First-principles data

With r²SCAN, we obtain for double perovskite InO6Sr2Ta a volume of 13.4 Å³ per atom. Experiment gives InO6Sr2Ta (P21/c) a volume of 13.35 Å³/atom (diffraction). With r²SCAN, we obtain for La2SbO2 in Cmce a magnetic moment of 0.00 μB per atom. Calculations on GaN grown in a hydrogen ambient (10^0 bar, 1400 °C, anion share 1) with Mg at a doping level of 10^15 cm⁻³ and given a post-growth anneal at 1400 °C with VASP (PBEsol) (remark: hydrogen from H2 or its compound with the anion, whichever gives it the lower chemical potential) yield an acceptor level of 0.218 eV. Calculations on GaAs: GaAs with 1 B and 2 H added, and 1 Ga removed, in charge state −2, structure bd2db5 with our DFT code (PBEsol) yield an energy from the start of -0.49 eV. Calculations on a −1% strained surface of HO–Si–NH–Si–NH2 dimers with PBE yield a strain and crowding energy of 0.02 eV per dimer. With PBE0, we obtain for Li2Ca2O3 in R-3m a theoretical band gap of 6.68 eV. Calculations on H_i in monoclinic ordered As2Te0.5Se2.5 in P21 with the study of a defect (r2SCAN+rVV10, against HSE06's band edges) yield a defect's formation energy in mid-gap, under the growth that favours it of 1.54 eV. With VASP (PBE-TS), we obtain for ATO-type SiO2 at 310 K and 8 bar (10% CF4 in N2, emptied to 0.02 bar) a working capacity of 0.263 mmol/g and a share released of 21.9 %. Calculations on trigonal CsO6TeV in P3 with r2SCAN+U yield a magnetic moment of 0.00 μB per atom. With HSE06, we obtain for trigonal CuScSe2 in P3m1 a theoretical least direct gap of 2.26 eV. Calculations on Ru: the Ru(0001) surface with 2 Cl and 1 Cu added, and 1 Ru removed, structure d6b7ed with r²SCAN yield an energy from the start of -0.28 eV. Calculations on rhombohedral C2TaY in R-3m with r²SCAN yield a magnetic moment of 0.00 μB per atom. With r²SCAN, we obtain for cubic Ir2S4Zn in Fd-3m a density of 7.69 g/cm³, an energy above competing phases of 3 meV/atom and a cohesive energy of 4.57 eV/atom. Calculations on the (1 1 0) facet of tetragonal AsIrLa in I41md with r2SCAN+rVV10 yield a surface energy of 1.29 J/m². With PBEsol line-up and work functions (HSE06 valence edge cancels), we obtain for Ca on H-passivated 2-atomic-layer ZnS on GaP(110) a pinning slope S of 0.39. Calculations on cubic Cl6Cs2LiLu in Fm-3m with r2SCAN+rVV10 yield a hole self-trapping energy of 0.75 eV and a depth of the self-trapped hole's level of 2.55 eV. With r²SCAN, we obtain for MoNiP in Pnma a density of 8.46 g/cm³, a cohesive energy of 5.10 eV/atom and a states at Fermi level of 0.706 per eV per atom. As measured, MoNiP (ordered Fe2P (C22) type, P-62m) has a density of 8.26 g/cm³ (measured density). With r²SCAN, we obtain for trigonal Bi2GaNi2 in P-3m1 a magnetic moment of 0.00 μB per atom. Calculations on tetragonal KNa2O4P in I-42m with evGW0 yield a theoretical band gap of 8.40 eV. Calculations on HfO2: polar orthorhombic HfO2 with 1 H added, in charge state +1, structure bc008b with our DFT code (PBEsol) yield an energy from the start of -0.85 eV. Calculations on K3AsSe4 in R3c with r2SCAN+rVV10 yield a formation energy of -0.97 eV per atom. With r²SCAN, we obtain for monoclinic Al3Ni5Si7 in C2 a magnetic moment of 0.00 μB per atom. Calculations on tetragonal B2CCo2La in I4/mmm (spin-unpolarized) with r²SCAN yield a volume of 11.5 Å³ per atom. With HSE06, we obtain for LiAgF6 in P-31c a theoretical least direct gap of 3.61 eV. Calculations on tetragonal AtCuKr in P4/nmm with r2SCAN+D4 yield a density of 5.56 g/cm³ and an energy above competing phases of 38 meV/atom. With r²SCAN, we obtain for hexagonal B2Nb a magnetic moment of 0.00 μB per atom. Calculations on monoclinic NiPuSi3 in P2/m with r²SCAN yield a volume of 16.5 Å³ per atom. Calculations on a solid solution of 40 mol% WSe2 in MoSe2, Nb-doped at a level of 10^20.5 cm⁻³, after growth at 1100 °C with anion share 0.65 with HSE06 defect energies with mass action yield a log10 of the holes per cm³ of 20.50, a log10 of the solubility per cm³ of 20.98 and a supersaturation of -0.315 eV. Calculations on Pt3Sn/Ru/Pt(111) at 100 °C with our DFT code (PBE) yield a d-band centre of -2.78 eV, a lowest exchange energy with the second layer of 0.54 eV, a CO adsorption energy of -1.18 eV, a C-O stretch of atop CO of 2055 cm⁻¹ and a CO coverage of 0.25 ML. Calculations on monoclinic Cl6HoIn in C2 with r2SCAN+rVV10 yield a volume of 27.8 Å³ per atom. Calculations on cubic Bi3CsF10 in Fm-3m with r²SCAN yield a density of 7.11 g/cm³, an energy above competing phases of -13 meV/atom and a cohesive energy of 3.86 eV/atom. Calculations on rhombohedral Ca3Li3P2Zn2 in R3m with PBE yield a formation energy of -0.67 eV per atom.